DFT results

According to PBE, N-site O (next to 1 C) in Y2CN3Br (No. 65) (8.33% O doping) has a unit-cell edge length a of 9.307 Å, a cell length b of 13.32 Å, a lattice parameter c of 3.767 Å, an average distance from the dopant atom to the nearest neighboring atom of 1.216 Å and a lattice volume change on a per-atom basis of 2.041 %.

According to SevenNet-l3i5+D3(BJ) (machine-learned potential), In6Se5S (No. 8) has a ΔEf of -0.51 eV/atom.

According to LDA, Na-site W in Na2Au (No. 140) (1 out of 16) has a unit-cell edge length a of 6.997 Å, a lattice parameter c of 5.469 Å, a ⟨d⟩ from the doped site to its 15 NNs of 3.294 Å and a lattice volume change on a per-atom basis of -3.705 %.

According to LDA, Mg2ZnCd3O6 (No. 8) has a calculated bandgap energy of 0.60 eV.

At the PET-MAD-S 1.6 (machine-learned potential) level, In2AlPSb2 (No. 156) shows an average volume per atom of 29.8 Å³/atom.

At the BLYP level, Sc3In2Ga3BAl3N12 (No. 143) (remark: doubtful: it includes the strain energy of another functional's geometry) shows an excess enthalpy over a mechanical mixture of P31m Sc3Ga5BAl3N12 and P31m Sc3In5BAl3N12 of -11.94 meV/atom.

At the SevenNet-0 (machine-learned potential) level, Mo3Re (Pm-3n) shows an arithmetic mean of the Voigt and Reuss shear moduli of 77.35 GPa, a Young's modulus (Voigt–Reuss–Hill average) of 214.3 GPa, a C11 of 467.0 GPa, a C12 of 234.1 GPa, a C44 of 58.49 GPa and a maximum zone-centre vibrational frequency of the computational cell of 274.9 cm-1.

At the PBEsol level, Mg-site La in MgZn2O3 (No. 4) (1 out of 4) (remark: doubtful: it includes the strain energy of another functional's geometry) shows a substitutional energy of 0.25 eV.

At the r2SCAN level, tantalum tetratelluride (TaTe4) (No. 124) shows an average volume per atom of 30.3 Å³/atom. In the lab, TaTe4 (P4cc) shows a volume of 28.89 Å³/atom (diffraction).

At the r2SCAN+D3(BJ) level, a neutral N vacancy defect (next to 3 Ge and 1 Mg) in magnesium germanium nitride (MgGeN2) (No. 160) (28-atom supercell, elemental reference states) (remark: doubtful: it includes the strain energy of another functional's geometry) shows a formation energy of 3.20 eV.

At the PBEsol level, a neutral Na vacancy defect in sodium bisulfide (NaHS) (No. 11) (36-atom supercell) (remark: doubtful) shows a total magnetic moment per cell of 0.314 μ_B and a largest atomic spin magnetic moment of 0.022 μ_B.

According to rev-vdW-DF2, a neutral S-on-W antisite in WMoS2Te2 (P-6m2) (24-atom cell) has a mean outward NN displacement Δr around the defect of 0.074 Å and a displacement d_max of the most displaced host atom of 0.099 Å.